Calculated properties

r2SCAN meta-GGA gives ZnGeO3 [P3112] a calculated minimum direct band gap of 2.95 eV.
HSE06 hybrid DFT gives ilmenite-type SnCaO$_{3}$ a calculated minimum direct band gap of 5.08 eV and a calculated E$_{g}$^SOC of 4.80 eV. Experimentally, it has a band gap of 4.4 eV (powder, optical absorption).
HSE06 hybrid DFT predicts that CuMgP [F$\bar{4}$3m] has a calculated minimum direct band gap of 1.84 eV.
HSE06 hybrid DFT predicts that W$_{7}$Sb$_{8}$Se$_{14}$ [P3] has a calculated minimum direct band gap of 0.99 eV and a calculated E$_{g}$^SOC of 0.79 eV.
HSE06 hybrid DFT gives CdCa$_{3}$O$_{4}$ [P$\bar{3}$m1] a calculated minimum direct band gap of 2.25 eV and a calculated E$_{g}$^SOC of 2.24 eV.
HSE06 hybrid DFT predicts that CeThO4 [R-3m] has a calculated minimum direct band gap of 3.58 eV.
r2SCAN+U gives VIn$_{2}$O$_{5}$ [Pna2$_{1}$] a calculated minimum direct band gap of 1.15 eV.
HSE06 hybrid DFT gives In2Se5 [C2] a calculated minimum direct band gap of 2.01 eV and a calculated E$_{g}$^SOC of 1.83 eV.
r2SCAN+rVV10 predicts that Cu$_{2}$GeI$_{4}$ [R$\bar{3}$m] has a calculated minimum direct band gap of 1.65 eV and a calculated E$_{g}$^SOC of 1.38 eV.
HSE06 hybrid DFT gives InZn$_{2}$LiS$_{4}$ [I$\bar{4}$] a calculated minimum direct band gap of 3.10 eV and a calculated E$_{g}$^SOC of 3.07 eV.
HSE06 hybrid DFT predicts that Sr2CeRuO6 [P21/c] has a calculated minimum direct band gap of 1.95 eV.
r2SCAN0 gives AlScLu$_{2}$O$_{6}$ [P2$_{1}$/c] a calculated minimum direct band gap of 7.84 eV, a mass per unit volume of 7.99 g/cm3 and an energy above the convex hull of competing phases of 38 meV/atom.
HSE06 hybrid DFT gives ErCuO2 [R-3m] (remark: 4f levels left out) a calculated minimum direct band gap of 4.05 eV and a calculated E$_{g}$^SOC of 3.93 eV.
r2SCAN+U predicts that U$_{5}$HgRb$_{12}$Br$_{36}$ [P$\bar{1}$] has a calculated minimum direct band gap of 0.32 eV.
r2SCAN meta-GGA predicts that CaB2O4 [I422] has a calculated minimum direct band gap of 6.24 eV.
HSE06 hybrid DFT predicts that ScYOSe$_{2}$ [Pnma] has a calculated minimum direct band gap of 2.16 eV and a calculated E$_{g}$^SOC of 2.08 eV.